Computed values

We ran DFT (LDA) on the Hf-Pd-Ag compound Hf3PdAg2 in P4/mmm and found that its calculated band gap Eg is 0.00 eV. When AlB3As2P2 in Fmm2 is calculated with QSGW, the calculated band gap Eg is 1.47 eV. We ran hybrid DFT (HSE06) on 9R-BaRuO3 (-1.2% uniaxial strain along [11-20]) and found that its calculated band gap Eg is 0.00 eV. In the lab, Al0.5In0.5N (alloy, wurtzite, P63mc) shows an optical gap of 2.56 eV (film, sputtered on sapphire, degenerate n-type 10^20-10^21 cm-3, Burstein-Moss shifted). We ran hybrid DFT (HSE06) on ordered Al0.5In0.5N in P-4m2 (+3% uniaxial strain along [100], other dimensions held) and found that its calculated band gap Eg is 2.01 eV. Experimentally, BaOsO3 (Pm-3m) has a band gap of 0 eV (a metal, no gap). We ran r2SCAN+SOC on cubic perovskite BaOsO3 and found that its calculated band gap Eg is 0.00 eV. When NiCu2 in P-3m1 (+2.25% uniaxial strain along [11-20]) is calculated with OFR2, the calculated band gap Eg is 0.00 eV. When Ca2MgSe3 in P-3m1 is calculated with DFT (r2SCAN), the calculated band gap Eg is 2.68 eV. We ran hybrid DFT (HSE06) on the vanadium rhodium carbide V2RhC in R3m and found that its calculated band gap Eg is 0.00 eV.